formula; symmetry; system; functional; remark; result; experiment
intermetallic HfZr3; P6_3/mmc, hexagonal; (0001) biaxial strain, ε = +1.6%; PET-OMAD-S (machine-learned potential); -; volume 23 Å³ per atom; -
wurtzite InN; P63mc; -; DFT-LDA; -; volume 15 Å³ per atom; volume 15.39 Å³/atom (diffraction)
MgCd2HgSe4 (magnesium cadmium mercury selenide); Amm2, orthorhombic; -; PET-MAD-S 1.6 (machine-learned potential); -; volume 28 Å³ per atom; -
RuCoNiSi6 (ruthenium cobalt nickel silicide); P3m1, trigonal; -; RPBE; -; density of states within about 0.2 eV of the Fermi level 0.368 states/eV per atom; -
beta-GaSe; P63/mmc; -; DFT-LDA; -; bulk modulus 34 GPa; GaSe (P-6m2): bulk modulus 28.6 GPa (the Reuss average, which is a lower bound, from measured elastic constants)
Cd3SeTe2; Imm2; +2.25% biaxial strain in the (001) plane; bond-order (force field); -; "energy relative to the unstrained cell 5.319 meV/atom; mean in-plane stress, positive in tension 1.186 GPa"; -
GeSn2N4; P2_1/m, monoclinic; -; MACE-MPA-0 (machine-learned potential); -; elastic Debye temperature 335.9 K; -
Al3InP4 (aluminum indium phosphide); P-43m, cubic; (001) biaxial strain, ε = +0.5%; DFT (PBE); -; computed band gap 1.7 eV; -
intermetallic CoCu3; Cmmm, orthorhombic; (001) biaxial strain, ε = +3%; DFT (PBEsol); doubtful: the average over energy may be far from the value at the Fermi level itself, and can even change the other way; "density of states within about 0.2 eV of the Fermi level 0.689 states/eV per atom; spin polarisation near the Fermi level -49.65 %"; -
CoCu2Al3; Fmm2; at 2.5 GPa; DFT (PBEsol); -; volume 13 Å³ per atom; -
Na2Li3VO5 (sodium lithium vanadium oxide); C2/c, monoclinic; -; r2SCAN meta-GGA; -; largest spin moment on one atom 0.000 μB; -
willemite-II Si3N4; I-43d; -; HSE06@PBE; -; computed smallest direct gap 5.735 eV; Si3N4 (c (cubic), Fd-3m): band gap 4.8 eV